According to r2SCAN, TiMnO3 [R3c] (at 10 GPa) has a largest atomic spin magnetic moment of 4.392 μB. In the lab, TiMnO3 (R3c) at ambient pressure shows an ordered moment of 3.9 μB (for Mn, 2 K, neutron diffraction).
At the LDA level, CrSiS3 [R-3] (remark: not the ground state) shows a largest atomic spin magnetic moment of 2.711 μB.
At the HSE06 level, BaV3O8 [C2/m] (+2% biaxial strain in the (001) plane) shows a largest atomic spin magnetic moment of 0.939 μB.
According to r2SCAN, SrV2MoO8 [C2/m] (-2.25% biaxial strain in the (010) plane) has a largest atomic spin magnetic moment of 1.369 μB, a strain energy E_s of 5.278 meV per atom and a mean in-plane stress σ_∥ (positive = tensile) of -2.385 GPa.
At the r²SCAN+rVV10 level, VPt2S6 [R-3] (spins alternating (0001) planes) shows a largest atomic spin magnetic moment of 1.392 μB and an energy relative to the ferromagnetically initialized configuration of 10.55 meV per V atom.
At the HSE06 level, CrSCl [Pmmn] (-1% biaxial strain in the (001) plane) shows a largest atomic spin magnetic moment of 2.818 μB.
At the PBEsol level, Fe6In2N [Fm-3m] shows a largest atomic spin magnetic moment of 1.733 μB.
At the PBEsol level, FeVP2O8F2 [P-1] shows a largest atomic spin magnetic moment of 3.800 μB.
At the HSE12s level, W3Cr3C2N4 [P3m1] shows a largest atomic spin magnetic moment of 2.702 μB.
According to r2SCAN, C16H28CuN2O2 [C2/c] has a largest atomic spin magnetic moment of 0.614 μB.
At the LDA level, Sc2MnTeO8 [Cmmm] (spins ferromagnetic) shows a largest atomic spin magnetic moment of 2.679 μB and a median optical transition energy of 5.814 eV.
At the PBE0 level, VOI [P2/c] shows a largest atomic spin magnetic moment of 1.636 μB.
According to LDA, Zr5Mn4Ru [P4/mmm] (on the lattice of Nb5Mn4Ru) has a largest atomic spin magnetic moment of 0.000 μB.
According to CAM-B3LYP, CrHfF6 [I4/mmm] (at 9 GPa) has a largest atomic spin magnetic moment of 3.723 μB.
At the PBEsol level, Gd2CN2O2 [P-3m1] (+0.8% biaxial strain in the (0001) plane) shows a largest atomic spin magnetic moment of 6.780 μB, a strain energy E_s of 0.998 meV per atom and a mean in-plane stress σ_∥ (positive = tensile) of 1.587 GPa.
At the WC level, chromous oxide [P4_2/mmc] (-1.6% biaxial strain in the (001) plane) shows a largest atomic spin magnetic moment of 2.921 μB.
At the HSE06 level, Ruddlesden–Popper Sr3V2O7 (remark: doubtful: the run may have ended in a false, metastable or unconverged electronic or spin state) shows a largest atomic spin magnetic moment of 1.061 μB.
At the r2SCAN level, CaCr2S4 [P2/m] (spins up-up-down) shows a largest atomic spin magnetic moment of 2.843 μB and a ΔE relative to the FM-initialised state of -0.380 meV per Cr atom.
At the HSE12s level, K2H4CoTe2O10 [P-1] shows a largest atomic spin magnetic moment of 0.899 μB and a median optical transition energy of 5.573 eV.
At the PBEsol+U+SOC level, Na2ScTiO4 [P2/m] shows a largest atomic spin magnetic moment of 0.905 μB and a maximum absolute site-resolved orbital moment m_orb of 0.038 μB.
At the PBEsol level, YCuF6 [R-3m] (remark: doubtful) shows a largest atomic spin magnetic moment of 1.065 μB.
At the r²SCAN+rVV10 level, Fe2Se3O12 [P21/c] (remark: not the ground state) shows a largest atomic spin magnetic moment of 4.074 μB.
At the HSE06 level, BaCrF6 [R-3m] (spins alternating (10-10) planes) shows a largest atomic spin magnetic moment of 1.933 μB.
According to MS-B86bl, VHfS4 [I-4] (spins ferromagnetic) has a largest atomic spin magnetic moment of 0.994 μB.